Cs2TlCl5 (space group I4mm) by PBEsol → Debye characteristic temperature from elastic data 93.50 K
Sr<sub>3</sub>CaSe<sub>4</sub> (space group No. 221) by AM05 → calculated lowest direct band-gap energy E<sub>dir</sub> 2.072 eV
BaAl<sub>2</sub>ZrO<sub>6</sub> (space group No. 155) by SCAN (remark: doubtful: it includes the strain energy of another functional's geometry) → E<sub>form</sub> -3.3 eV atom⁻¹
Nb<sub>3</sub>Co<sub>4</sub>Al (space group No. 123) by PBEsol → calculated energy gap 0.0 eV
CsRbH<sub>2</sub> (space group No. 123), +1.2% biaxial strain parallel to (110) by PBEsol → lowest zone-center optical phonon frequency (negative if imaginary) 24.27 1/cm, average ε<sub>∞</sub> 3.683, direction-averaged n(0) 1.919
C<sub>11</sub>H<sub>20</sub>N<sub>2</sub>O<sub>3</sub> (space group No. 1) by HSE06+BSE → E<sub>b</sub>^exc of the direct-exciton ground state 3.388 eV, lowest dipole-allowed exciton energy 4.875 eV, refractive index at 589 nm including excitonic effects 1.685
CuAs2O4 (space group P42/mbc), -1.5% biaxial strain in the (110) plane by PET-OMat-S+D3(BJ) (machine-learned potential) → volume per atom 15 Å³ per atom; vs observed: unstrained CuAs2O4 (P42/mbc): volume = 14.69 Å³/atom (diffraction)
Zr<sub>2</sub>Sn<sub>3</sub>S<sub>6</sub>Se<sub>4</sub> (space group No. 156) by PET-OMat-S+D3(BJ) (machine-learned potential) → G<sub>VRH</sub> 23.25 GPa, polycrystalline Young's modulus (Hill) 58.24 GPa, C<sub>11</sub> 124.7 GPa, C<sub>12</sub> 34.33 GPa, C<sub>13</sub> 16.07 GPa, C<sub>33</sub> 37.05 GPa
Mg<sub>4</sub>PdCu<sub>3</sub> (space group No. 123) by HSE06 → calculated energy gap 0.0 eV
BaPdAuGa (space group No. 160) by optPBE-vdW → calculated energy gap 0.0 eV
C4H12Si (space group Pnma) by HISS → calculated lowest direct band-gap energy E<sub>dir</sub> 7.925 eV, hole effective mass (harmonic mean over directions) 2.133 m0
Ca<sub>3</sub>SeO<sub>6</sub> (space group No. 148) by PBEsol → hole effective mass (harmonic mean over directions) 2.243 m0, G<sub>VRH</sub> 56.92 GPa, polycrystalline Young's modulus (Hill) 147.5 GPa, C<sub>11</sub> 223.3 GPa, C<sub>12</sub> 84.46 GPa
RuPtNiAl (space group No. 216) by HSEsol (remark: doubtful: the average over energy may be far from the value at the Fermi level itself, and can even change the other way) → density of electronic states g(E) within roughly 0.2 eV on either side of the Fermi level 1.028 states/eV per atom
InSn3 (space group I-42d) by rVV10 → volume per atom 29 Å³ per atom
CrAu<sub>4</sub> (space group No. 12) by MS0 (remark: doubtful: it includes the strain energy of another functional's geometry) → E<sub>form</sub> -0.1 eV atom⁻¹
TaCu<sub>3</sub> (space group No. 194) by vdW-DF-cx → volume per atom 13 Å³ per atom
AgNCO (space group Cm) by LDA+U → calculated lowest direct band-gap energy E<sub>dir</sub> 2.293 eV
ullmannite-type IrBiSe, +0.8% [111] uniaxial strain by HSE06 → calculated energy gap 1.2 eV
TlTiSe2 (space group C2/c) by PBEsol → E<sub>form</sub> -0.7 eV atom⁻¹
Rb2PbHfSe4 (space group P-1), P2/m order by B3PW91 → calculated energy gap 1.6 eV
FeAl (space group Pm-3m), +2% uniaxial strain along [110] by HISS → calculated energy gap 0.0 eV; vs observed: unstrained FeAl (Pm-3m): band gap = 0 eV (metallic, no gap)
Pb<sub>2</sub>RuTaO<sub>6</sub> (space group No. 123) by SevenNet-l3i5 (machine-learned potential) (remark: without LO-TO splitting) → highest-frequency Γ mode without LO–TO splitting 711 1/cm
CaHOBr (space group No. 186) by LDA (remark: doubtful: it includes the strain energy of another functional's geometry) → E<sub>form</sub> -2.3 eV atom⁻¹
C<sub>4</sub>H<sub>12</sub>Pb (space group No. 62) by r2SCAN+rVV10 → effective mass of electrons 0.56 m0
CoNi<sub>3</sub>Si<sub>8</sub> (space group No. 65) by PBEsol → volume per atom 13 Å³ per atom
Cd<sub>2</sub>Pb<sub>4</sub>Se<sub>3</sub>S<sub>3</sub> (space group No. 1), lattice parameters set to Cd<sub>2</sub>Hg<sub>4</sub>Se<sub>3</sub>S<sub>3</sub> values by r2SCAN (remark: doubtful) → hole effective mass (harmonic mean over directions) 0.671 m0
Mn<sub>3</sub>Ir<sub>4</sub>Ga (space group No. 47), under biaxial strain of -2.4% in the (001) plane, other dimensions fixed by r2SCAN → density of electronic states g(E) within roughly 0.2 eV on either side of the Fermi level 0.728 states/eV per atom, spin polarization around the Fermi energy 18.16 %, maximum atom-resolved spin moment 3.291 μB
CoCu2 (space group P-3m1), +1.5% biaxial strain in the (0001) plane by PBEsol+DMFT → max. long-lived d moment (PM state) 0.949 μB, maximum instantaneous local moment of a d shell 1.637 μB, quasiparticle mass renormalization 2.675
SrAg<sub>4</sub>Ge<sub>3</sub> (space group No. 123) by r2SCAN → mass per unit volume 7.376 g/cc, average distance from each atom to its closest neighbor 2.701 Å, cell length a 4.464 Å, c-axis length 8.325 Å, average nearest-neighbor distance at the 5-coordinate Ag site 2.734 Å
Cs<sub>2</sub>HfO<sub>3</sub> (space group No. 64) by MACE-MPA-0 (machine-learned potential) → E<sub>form</sub> -2.6 eV atom⁻¹
Nb4Mn4Ni4GaSi3 (space group P-43m) by MACE-MPA-0 (machine-learned potential) → compression modulus 170 GPa
CsK<sub>2</sub>AsO<sub>4</sub> (space group No. 121), -0.5% [110] uniaxial strain by r2SCAN → volume per atom 20 Å³ per atom